Computed values

crystal & symmetry & case & functional & remark & volume per atom [Å³/atom] & expt. \\
\hline
nickel(II) oxide (NiO) & Fm-3m, No. 225 & - & LDA+U & not the ground state & 8.4 & volume = 9.11 Å³/atom (diffraction) \\
PbSiGe2 & Pmm2, No. 25 & - & r2SCAN & - & 26.2 & - \\
vanadium disulfide (VS2) & P42/mnm, No. 136 & - & LDA & - & 16.3 & - \\
Ag2Ga2S3Te & C2 & +1.5% biaxial strain in the (010) plane & AM05 & - & 23.3 & - \\
CdHgS2 & P3m1, No. 156 & biaxially strained by +2.4% in the (0001) plane & LDA & - & 24.8 & - \\
Mg4HgSe2Te3 & Imm2, No. 44 & - & HSEsol & - & 30.2 & - \\
silicon carbide (SiC) & Cmmm, No. 65 & pressure: 3 GPa & PBEsol+D3(BJ) & - & 14.0 & SiC (R3m) at ambient pressure: volume = 10.36 Å³/atom (diffraction) \\
LiCuGa2Se2S2 & C2 & -1.2% biaxial strain in the (010) plane & HSE06 & - & 20.7 & - \\